{"compound": "MgHg2Te3", "space_group": "Cc", "method": "SevenNet-0 (machine-learned potential)", "remark": "without LO-TO splitting", "highest zone-center phonon [cm-1]": 236}
{"compound": "SrAgAs", "space_group": "P-6m2", "method": "PET-OMAD-S (machine-learned potential)", "elastic constant C44 [GPa]": 20.96, "Poisson's ratio (Hill average)": 0.262, "longitudinal speed of sound in a polycrystal [km/s]": 3.913, "transverse speed of sound in a polycrystal [km/s]": 2.222, "elastic Debye temperature [K]": 253.2, "experiment": "SrAgAs (P63/mmc): Debye temperature = 220 K (single crystal, calorimetric, low-temperature Cp/T fit with T^3 and T^5 terms)"}
{"compound": "B2 NiMn", "space_group": "Pm-3m", "system": "-2% uniaxial strain along [001]", "method": "DFT (r2SCAN)", "magnetic moment [μB/atom]": 2.40}
{"compound": "BiNi2GaO6", "space_group": "R3", "system": "-3.6% biaxial strain in the (11-20) plane", "method": "DFT-PBEsol", "magnetic moment [μB/atom]": 0.18}